Simulation summary

With HSEsol, we obtain for the (0 0 1) surface plane of TiO2 (Pnma) (thickness t = 9.0 Å) an electron affinity of 3.6 eV. When TiO2 (phase not stated) is measured, the electron affinity is 4.1 eV.

Calculations on antimony at the selenium position (Sb_Se) (site 3 of 3) in a sheet of In4Se3S (on 1 of 12 sublattice sites) with r2SCAN+D3(BJ) yield a substitution energy of 2.3 eV.

Calculations on a neutral vacant calcium site (Va_Ca) in CaZr3N4 (P6_3/mmc) (48-atom supercell) with HSEsol yield a DOS near EF (about ±0.4 eV) of 0.174 states/eV per atom.

With HSE12, we obtain for the (101) surface of Sc2BiO2 (I4/mmm) (7.0 Å film) (remark: doubtful) a DOS near EF (about ±0.2 eV) of 0.175 states/eV per atom.

With DFT (PBEsol), we obtain for VW2Si6 (Immm) a mean atomic volume of 13 A^3/atom.

Calculations on the (0 1 0) surface plane of GeSiN2O (Cc) (thickness t = 5.6 Å) with DFT (r2SCAN) yield an electron affinity of 4.1 eV.

With DFT (r2SCAN), we obtain for Ti2MnCo6As6 (R-3) a net spin moment of 0.5 μB per atom.

With HSE12, we obtain for a sheet of Zr2Sn2S7Se (Pm) (2 layers) (remark: doubtful) an electron affinity of 6.0 eV.

Calculations on Rh substituting for Ir in La3IrO7 (Cmcm) (1 in 4) with hybrid DFT (HSE06) yield a net spin magnetic moment per cell of 8 Bohr magnetons and a largest single-site spin moment (m_max) of 1.212 Bohr magnetons.

Calculations on the (1 1 1) surface plane of CrRh3 (Pm-3m) (thickness t = 4.3 Å) with PBEsol+SOC (remark: doubtful) yield a DOS near EF (about ±0.2 eV) of 1.550 states/eV per atom.

With DFT (PBEsol), we obtain for Ta3Fe3Co5Sn (Cm) a mean separation ⟨d⟩ between iron and its 6 closest neighbors of 2.347 Å and a mean separation ⟨d⟩ between cobalt and its 6 closest neighbors of 2.383 Å.

With hybrid DFT (HSE06), we obtain for a neutral platinum antisite on the palladium site (Pt_Pd) (site 3 of 7) in PtPd14Cu (Amm2) (48-site supercell, all Δμ = 0 relative to the elemental phases) (remark: doubtful: it includes the strain energy of another functional's geometry) a formation enthalpy of 0.0 eV.

With vdW-DF-cx, we obtain for a neutral vacant iridium site (Va_Ir) in YIrZn (Cmcm) (36-site supercell, all Δμ = 0 relative to the elemental phases) (remark: doubtful: it includes the strain energy of another functional's geometry) a formation enthalpy of 1.9 eV.

Calculations on a neutral vacant germanium site (Va_Ge) (4-fold site) in La2NbIr4Ge3 (P-4m2) (30-site supercell, all Δμ = 0 relative to the elemental phases) with hybrid DFT (HSE06) (remark: doubtful: it includes the strain energy of another functional's geometry) yield a formation enthalpy of 3.6 eV.

With DFT (r2SCAN), we obtain for vanadium at the chromium position in CrRhAs (P31m) (on 1 of 9 sublattice sites) (remark: not the ground state) a length of lattice vector a of 6.467 Å, a c-axis lattice parameter of 3.732 Å, a ⟨dNN⟩ (dopant site, 11-fold coordination) of 2.823 Å and a relative change in volume per atom of -0.029 %.

With WC, we obtain for Li3TaO4 (I-43m) a calculated widest band gap in the vicinity of the Fermi level of 4.452 eV and a calculated HOMO-LUMO energy gap ΔEHL of 4.452 eV. Experiment gives Li3TaO4 (alloy, Fm-3m) a band gap of 4.65 eV.